First-principles data

At the DFT-PBEsol level, a (1 0 0)-oriented Ta$_{2}$PtPd$_{4}$ surface (C2/m, no. 12) (8.9 Å slab) shows a work function of 4.60 eV.
At the DFT-PBEsol level, a neutral Mg interstitial in SrMg4AgZn2 (R-3m) (32-atom cell, from the pure elements) shows a formation energy E$_{f}$ of 0.50 eV.
At the vdW-DF3-opt2 level, Na substituting for Hf (12-fold site) in Hf5Te4 (I4/m) (1 in 15) shows a D(E) averaged from about 0.4 eV below to about 0.4 eV above E$_{F}$ of 0.575 states/eV per atom.
According to r2SCAN+SOC, the (101) surface of La2Pd2Sn (P4/mbm) (12.2 Å film) has a work function of 2.88 eV.
At the DFT-r2SCAN level, a (1 1 0)-oriented Fe$_{6}$PtPdNi$_{2}$ surface (P4mm, no. 99) (3.7 Å slab) shows a surface energy σ of 2.19 J/m2.
At the HSEsol level, a (11-20)-oriented Y$_{3}$Se$_{2}$ surface (R-3c, no. 167) (13.7 Å slab) shows a theoretical E$_{g}$ of 0.00 eV.
According to DFT-HSE06, indium on the gallium site (InGa) in Y$_{5}$Ru$_{2}$Ga (Fmmm, no. 69) (1 of 4 replaced) has a substitution energy of 0.03 eV.
Experimentally, Y2Cu2O5 (Pna21) has a volume of 13.07 Å³/atom (diffraction). At the DFT-PBEsol level, Y$_{2}$Cu$_{2}$O$_{5}$ (C2/m, no. 12) shows a volume of 11.9 Å³/atom.
At the SevenNet-l3i5 (machine-learned potential) level, VFe4Pt5 (P4/mmm) shows a bulk modulus B of 222 GPa.
At the optB86b-vdW level, bismuth on the zirconium site (BiZr) in zirconium monosulfide (P4/nmm, no. 129) (1 of 16 replaced) shows a D(E) averaged from about 0.4 eV below to about 0.4 eV above E$_{F}$ of 0.590 states/eV per atom.
According to DFT-HSE06, Fr4NaAg3S4 (C2/m) has an electron band mass of 0.47 mₑ.
According to PET-MAD-S 1.6 (machine-learned potential), Ta$_{3}$S$_{4}$ (P6$_{3}$/m, no. 176) has a volume of 19.1 Å³/atom.